DFT results

formula	space group	case	functional	remark	result	experimental value
rhombohedral Ga₂NAs (112̄0) surface	R3m	5.4 Å thick film	DFT (r2SCAN)	-	ionisation energy 5.13 eV	-
tetragonal Ti₂PdZn (110) surface	P4/mmm	6.8 Å thick film	rev-vdW-DF2	-	work function 4.52 eV	-
tetragonal Fe₂CoNi	P4/mmm	-	MACE-MPA-0 (machine-learned potential)	-	polycrystalline shear modulus in the Voigt-Reuss-Hill approximation 57.31 GPa; VRH-averaged elastic modulus E 153.2 GPa; C11 190.5 GPa; C12 116.3 GPa; C13 153.3 GPa; C33 199.6 GPa	-
rhombohedral RuCo₃Si₄	R3	Pt_Co, site fraction 1/12	DFT-PBE	-	total spin magnetic moment of the cell 2.613 μ_B; max. atomic spin moment ms 0.299 μ_B	-
rhombohedral BiSbSeTe₂	R3m	isolated sheet, 3 monolayers	DFT-PBE	-	theoretical energy band gap 0.34 eV	-
monoclinic Ti₂SiGe	C2/m	-	PW91	-	theoretical energy band gap 0.00 eV	-
rhombohedral Al₃GaH₁₂	R3̄m	-	DFT (r2SCAN)	-	AlH₃–GaH₃ mixing energy (Fd3̄m endmembers as reference) 9.127 meV atom⁻¹	-
Zn4SSeTe2	P-42m	neutral Se vacancy, 32-atom cell, from the pure elements	DFT-PBEsol	-	formation energy 3.25 eV	-
rhombohedral InGaAl₂O₆	R3	Va_Al× (site 2 of 2), supercell size: 40 atoms	DFT-PBE	-	total spin magnetic moment of the cell 3.001 μ_B; max. atomic spin moment ms 0.373 μ_B	-
monoclinic K₆BiSbS₈	Cm	-	DFT-PBE	-	E_f -0.85 eV/atom	-
SnPtS2Se2	P2/m	sheet, 1 layer	DFT (LDA)	-	electron affinity (EA) 5.03 eV	-
tetragonal MgAl₂	I4/mmm	Al_Mg×, supercell size: 27 atoms, chemical potential limit: Mg-rich	DFT (r2SCAN)	-	formation energy -0.07 eV	-
tetragonal Cd₄MnTe₅	I4̄	Va_Te× (next to 4 Cd), pure-element reservoirs, 30-atom supercell	DFT-PBE	doubtful: it includes the strain energy of another functional's geometry	formation energy 2.13 eV	-
orthorhombic AuCuSn₈ (010) surface	C222	17.7 Å thick film	DFT-PBE	-	γ_surf 0.33 J/m²	-
tetragonal germanium (100) surface	I4/mmm	H-capped slab of thickness 10.3 Å	DFT (LDA)	-	ionisation energy 4.61 eV	-
ZrTiO4	Pc	neutral O vacancy (site 3 of 4), 24-atom cell	r2SCAN+rVV10	-	theoretical maximum gap around the Fermi energy 2.325 eV; theoretical E_LUMO − E_HOMO 0.735 eV	undoped ZrTiO4 (alloy, Pbcn): band gap 3.65 eV (diffuse reflectance at room temperature)
rhombohedral CdB₂HfO₆	R3̄	-	DFT-PBEsol	-	theoretical maximum gap around the Fermi energy 3.874 eV; theoretical E_LUMO − E_HOMO 3.874 eV	-
Mg5CdO6	C2/m	(100) surface, 4.6 Å film	DFT (r2SCAN)	doubtful: it includes the strain energy of another functional's geometry	γ_surf 2.63 J/m²	-
orthorhombic Sr₂Bi₂O₄BrCl	Amm2	-	DFT-PBE	-	εs 18.6	-
TaWMoS6	P3m1	-	r2SCAN+D3(BJ)-ATM	-	DOS within ~0.4 eV of EF 0.230 states/eV per atom	-
tetragonal RhPtAl₂ (110) surface	P4/mmm	4.4 Å thick film	DFT-PBE	-	γ_surf 1.38 J/m²	-
tetragonal Ga₃AlAs₄	P4̄m2	Ge_Ga (site 1 of 2), biaxial ε∥ = +1% on (001), doping level 1/12	DFT-PBEsol	-	lattice parameter a 4.066 Å; ⟨dNN⟩ (dopant site, 4-fold coordination) 2.509 Å; volume change per atom 0.395 %	-
monoclinic Hf₃S₅Se	Cm	isolated sheet, 1 monolayer	PBE+D3(BJ)	-	theoretical Eg^dir 1.120 eV	bulk Hf3S5Se (alloy, P-3m1): band gap 1.73 eV (300 K, optical absorption edge)
rock-salt TaC	Fm-3m	(001) surface, 13.3 Å film	DFT-PBEsol	-	DOS within ~0.2 eV of EF 0.278 states/eV per atom	-
trigonal Sn₂Ge₃Si₇	P3m1	-	r2SCAN+rVV10	-	DOS within ~0.4 eV of EF 0.092 states/eV per atom	-
trigonal In₂Ga₂SSe₃	P3m1	S_Se× (site 1 of 3), biaxially strained by -0.5% in the (0001) plane, supercell of 32 atoms, pure-element chemical potentials	PBE+D3	doubtful: it includes the strain energy of another functional's geometry	formation energy -0.27 eV	-
tetragonal cesium silver antimony chloride	I4/mmm	Br_Cl, site fraction 1/18	PET-OMat-S+D3(BJ) (machine-learned potential)	-	substitution energy 0.40 eV	-
rhombohedral TaNbCN (112̄0) surface	R3̄m	4.7 Å thick film	DFT-PBEsol	-	work function 4.19 eV	-
MgH₂O₂	-	Li_Mg in a sheet, site fraction 1/7	DFT-PBEsol	-	lattice parameter a 3.126 Å; separation of the outermost nuclei along the surface normal 4.049 Å; ⟨dNN⟩ (dopant site, 6-fold coordination) 2.142 Å; change in the in-plane area per atom -0.752 %	-
InAl4GaAs6	P3m1	-	DFT-PBEsol	-	E_f -0.35 eV/atom	-
AlN	Fm-3m	(001) surface, 14.2 Å film	HSE06@PBE	-	theoretical Eg^dir 4.442 eV	AlN (F-43m): smallest direct gap 5.93 eV (film, spectroscopic ellipsometry)
monoclinic GaAl₅P₄Sb₂	Cm	Mg_Al (site 3 of 5), 20% Mg doping	DFT (r2SCAN)	-	lattice parameter a 21.58 Å; cell length b 3.835 Å; unit cell dimension c 6.798 Å; ⟨dNN⟩ (dopant site, 4-fold coordination) 2.656 Å; volume change per atom 1.064 %	-